Calculations on Ca₃Fe₃(AsO₄)₄ (P2₁/c) with r2SCAN+U yield a largest atomic magnetic moment of 3.42 μ_B, a magnetic polarization J of 0.00 T and a magnetic energy difference ΔE = E_other − EFM (lowest-energy other order) of -9 meV per magnetic atom.

With r2SCAN+rVV10, we obtain for KLa2CuSe4 (Cmcm) a bulk modulus K of 44 GPa.

With OFR2, we obtain for HfZr₂C₃ (P3̄m1) a formation energy from the elements of -1.05 eV per atom.

Calculations on Ca3Mn2Ge3O12 (I41/a) with r2SCAN+U yield a volume of 11.7 Å3/atom. In experiments on it, the volume is 11.68 Å³/atom (diffraction).

With diffusion Monte Carlo on cohesion (with LDA's fixed nodes, against r2SCAN), we obtain for Ca4PI5 (C2/m) a cohesive energy correction ΔE_coh from diffusion quantum Monte Carlo of -0.05 eV per atom.

With PBEsol+DMFT at 600 K with a fixed double counting, paramagnetic, we obtain for Ti5Sn (Cmmm) a DMFT spectral gap in the paramagnetic state of 0.0 eV, a m*/m_band (DMFT) of 1.30, a DMFT electronic specific heat coefficient per formula unit of 18.8 mJ/(mol K²), a highest DMFT-calculated instantaneous local moment along the quantization axis of 1.73 μ_B and a largest long-time local moment (z component, paramagnetic DMFT) of 0.50 μ_B.

Calculations on wurtzite lanthanum nitride with r2SCAN+rVV10 yield a total magnetic moment per atom of 0.00 μB/atom.

Calculations on tetragonal spinel manganese orthotitanate with r2SCAN+U yield a largest atomic magnetic moment of 4.19 μ_B, a magnetic polarization J of 0.00 T and a magnetic energy difference ΔE = E_other − EFM (lowest-energy other order) of -42 meV per magnetic atom. When it is measured, the ordered moment is 4.8 μB (α, for Mn, Mn II and Mn III sites, neutron diffraction). When Mn2TiO4 (spinel, Fd-3m) is measured, the saturation moment per atom is 0.0643 μB.

With r2SCAN+rVV10, we obtain for Au₂SnSeS₂ (Cmc2₁) a shear modulus of 10 GPa and a Young's modulus of 25 GPa.

Calculations on Ba₁₀Cu₅O₁₇ (P1̄) with r2SCAN+DMFT at 600 K, paramagnetic yield a m*/m_band (DMFT) of 1.32, a DMFT electronic specific heat coefficient per formula unit of 59.3 mJ/(mol K²), an instantaneous local moment from dynamical mean-field theory of 0.864 μ_B, a local magnetic moment at long times in dynamical mean-field theory of 0.28 μ_B and a DMFT spectral gap in the paramagnetic state of 0.0 eV.

With diffusion Monte Carlo on cohesion (with LDA's fixed nodes, against r2SCAN), we obtain for C₂H₇B₇P₂ICl (P2₁/c) a cohesive energy correction ΔE_coh from diffusion quantum Monte Carlo of -0.08 eV per atom.

With r²SCAN, we obtain for NdFe₂Al (Pmma) (remark: 4f moments left out; the magnetic order is undecided) a largest atomic magnetic moment of 2.54 μ_B, a magnetic polarization J of 0.66 T, a magnitude of the spin polarisation P at the Fermi energy of 4 % and a magnetic energy difference ΔE = E_other − EFM (lowest-energy other order) of 1 meV per magnetic atom.

Calculations on Y₂HgO₄ (C2/m) with r²SCAN yield a formation energy from the elements of -2.90 eV per atom.

Calculations on NaInS2 (R-3m) with AFQMC on cohesion (with the RPA's size correction) yield a cohesive energy from auxiliary-field quantum Monte Carlo of 3.56 eV per atom and a ratio of the correlation contribution to the total cohesive energy of 39.6 %.

Calculations on half-Heusler MgCuSb with r²SCAN yield a volume of 19.7 Å3/atom. Experiment gives it a volume of 19.55 Å³/atom (diffraction).

Calculations on BaSi₂B₂O₈ (Pnma) with r²SCAN yield a formation energy from the elements of -3.00 eV per atom.

With r2SCAN+U, we obtain for Cu₅MgO₈ (I4̄m2) a shear modulus of 65 GPa and a Young's modulus of 174 GPa.

With r²SCAN, we obtain for the (120) surface of NdAu3In3 (Pmmn) a surface energy per unit area of 0.80 J m-2.

Calculations on Sr₂MnReO₆ (C2/m) with r2SCAN+U yield a mass density of 6.66 g/cc and a DOS at the Fermi level of 0.324 per eV per atom.

Calculations on antiperovskite tetramanganese nitride (Pm3̄m) with r²SCAN yield a mass density of 6.19 g/cc, an energy relative to competing phases of -13 meV/atom, a cohesion energy of 3.85 eV per atom and a DOS at the Fermi level of 0.44 per eV per atom. Measurements on it find a density of 6.76 g/cm³ (X-ray).

With r²SCAN, we obtain for HfMn (Fd3̄m) a largest atomic magnetic moment of 3.19 μ_B, a magnetic polarization J of 0.00 T and a magnitude of the spin polarisation P at the Fermi energy of 2 %.

With r2SCAN+DMFT at 600 K with a fixed double counting, paramagnetic, we obtain for TiFe₁₄Al (Cmmm) a DMFT spectral gap in the paramagnetic state of 0.0 eV, a highest DMFT-calculated instantaneous local moment along the quantization axis of 2.47 μ_B and a largest long-time local moment (z component, paramagnetic DMFT) of 2.07 μ_B.

With r2SCAN+DMFT at 600 K with a fixed double counting, paramagnetic, we obtain for Ir₃Si₂ (P3̄m1) a DMFT spectral gap in the paramagnetic state of 0.0 eV, a m*/m_band (DMFT) of 1.05, a DMFT electronic specific heat coefficient per formula unit of 2.2 mJ/(mol K²), an instantaneous local moment from dynamical mean-field theory of 1.224 μ_B and a local magnetic moment at long times in dynamical mean-field theory of 0.02 μ_B.

With r2SCAN+rVV10, we obtain for rock-salt BaTe (Fm-3m) a formation energy from the elements of -2.11 eV per atom. Experimentally, it has a formation enthalpy of -64.4 kcal/mol (298 K).